DFT results

MnPtAs (F-43m)
functional: r2SCAN meta-GGA
average volume per atom: 17.9 Å3/atom

Ta2WMoS8 (Pmm2), -1% biaxial strain in the (010) plane
functional: PBE+D3(BJ)
average volume per atom: 17.8 Å3/atom

NaScHf2O6 (Pmm2), at 1.5 GPa
functional: GGA-PBEsol
lattice parameter a: 3.964 angstrom
lattice constant b: 8.129 angstrom
length of lattice vector c: 4.111 angstrom
ρ_calc: 6.529 g/cm^3
average distance from each atom to its closest neighbor: 2.065 angstrom
largest Hf–ligand distance in the first coordination shell: 2.149 angstrom

ZrSiC2 (P63mc)
functional: HSE06 hybrid DFT
computed E_g: 1.28 eV

LiSb3O8 (P21/c)
functional: GGA-PBEsol
min. Li–1NN distance: 2.012 angstrom
largest Li–ligand distance in the first coordination shell: 2.151 angstrom

C3Si (P-4m2), +2% biaxial strain in the (001) plane, other dimensions held
functional: rSCAN
strain energy: 12.96 meV per atom
avg. in-plane stress (+ = tension): 12.66 GPa

Cd3STe2 (P3m1)
functional: GGA-PBE
ΔH_f: -0.49 eV atom⁻¹

NdRh2As2 (P4/nmm)
functional: MACE-MPA-0 (machine-learned potential)
average volume per atom: 18.5 Å3/atom

ordered Hf0.5Ti0.5S2 (I-4m2), +1.5% biaxial strain in the (100) plane, other dimensions held
functional: r2SCAN meta-GGA
average distance from each atom to its closest neighbor: 2.440 angstrom
min. S–1NN distance: 2.389 angstrom
largest S–ligand distance in the first coordination shell: 2.524 angstrom

Pb3HgTe4 (R3m)
functional: SevenNet-0 (machine-learned potential)
ΔH_f: -0.30 eV atom⁻¹

AlBNSb (Cm), -2.25% uniaxial strain along [010]
functional: r2SCAN meta-GGA
lattice parameter a: 16.82 angstrom
lattice constant b: 3.050 angstrom
length of lattice vector c: 4.901 angstrom
ρ_calc: 4.600 g/cm^3
average distance from each atom to its closest neighbor: 1.863 angstrom
min. Sb–1NN distance: 2.247 angstrom

CrNbS4 (P-6m2), +0.5% biaxial strain in the (0001) plane
functional: GGA-PBE
remark: doubtful
D(E) averaged from about 0.2 eV below to about 0.2 eV above E_F: 0.498 states/eV per atom

CsCl-type CaHg (Pm-3m)
functional: MS2
D(E) averaged from about 0.2 eV below to about 0.2 eV above E_F: 0.566 states/eV per atom
average electron speed at the Fermi level: 8.292 10⁵ m/s

LiNbS3 (R3c)
functional: SevenNet-0+D3(BJ) (machine-learned potential)
remark: doubtful: the cell is unstable against strain in DFT
elastic stiffness constant C11: 64.42 GPa
elastic stiffness constant C12: 27.25 GPa
elastic stiffness constant C13: 29.22 GPa
elastic stiffness constant C33: 75.47 GPa
elastic stiffness constant C44: -9.55 GPa

magnesium metastannate (Pnma)
functional: MACE-MPA-0 (machine-learned potential)
average volume per atom: 11.4 Å3/atom

RuRh3Co2 (C2/m), -1.2% biaxial strain in the (001) plane
functional: GGA-PBEsol
remark: doubtful
strain energy: 7.394 meV per atom

ordered Cd0.75Zn0.25S (P-43m)
functional: DFT-LDA
Voigt–Reuss–Hill shear modulus: 21.10 GPa
VRH-averaged elastic modulus E: 57.73 GPa
elastic stiffness constant C11: 89.26 GPa
elastic stiffness constant C12: 64.59 GPa
elastic stiffness constant C44: 30.24 GPa

ordered Ge0.3Si0.7 (R3m)
functional: GFN1-xTB (tight binding)
lowest ω_opt(Γ) (< 0 if imaginary): 49.69 cm⁻¹

AgIn (P-6m2), +2% biaxial strain in the (11-20) plane
functional: GGA-PBE
computed E_g: 0.00 eV

BaPdO2 (P4/mmm)
functional: MACE-MPA-0 (machine-learned potential)
average volume per atom: 16.7 Å3/atom

ordered Ga0.2Al0.8P (Imm2), at 1 GPa
functional: HSE06@PBE
computed E_g: 2.26 eV

Al3NPAs (P3m1)
functional: DFT-LDA
remark: without LO-TO splitting
highest phonon wavenumber at q = 0 (without LO–TO splitting): 676 cm⁻¹

MgCl2, sheet
functional: LAK
conduction band minimum below the vacuum level: 1.52 eV

B2 VRu (Pm-3m)
functional: PET-OMat-S (machine-learned potential)
average volume per atom: 13.6 Å3/atom
lab value: volume = 13.50 Å³/atom (diffraction)

Sn4PbGeTe6 (C2/m)
functional: PET-OMAD-S (machine-learned potential)
average volume per atom: 30.5 Å3/atom

LiLaZn4Ge4 (P4mm), +1.5% uniaxial strain along [110]
functional: GGA-PBEsol
average volume per atom: 18.9 Å3/atom

Ca2SnGeF8 (P4mm)
functional: GW (G0W0@PBEsol)
computed E_g: 5.82 eV

Sc4SeTe5 (Cm)
functional: rev-vdW-DF2
conduction-band effective mass: 0.50 m0

PbHgSSe (Pmm2), at 3 GPa
functional: GGA-PBEsol
D(E) averaged from about 0.2 eV below to about 0.2 eV above E_F: 0.222 states/eV per atom
average electron speed at the Fermi level: 7.714 10⁵ m/s

Au5CuSn6 (P-3m1)
functional: GGA-PBE
D(E) averaged from about 0.4 eV below to about 0.4 eV above E_F: 0.351 states/eV per atom

MoSSe (P-6m2), +6.75% shear strain between [1-100] and [0001]
functional: rev-vdW-DF2
computed E_g^dir: 0.823 eV

alumina (R3m)
functional: PET-MAD-S 1.6 (machine-learned potential)
average volume per atom: 9.1 Å3/atom
lab value: Al2O3 (R-3c): volume = 8.47 Å³/atom (diffraction)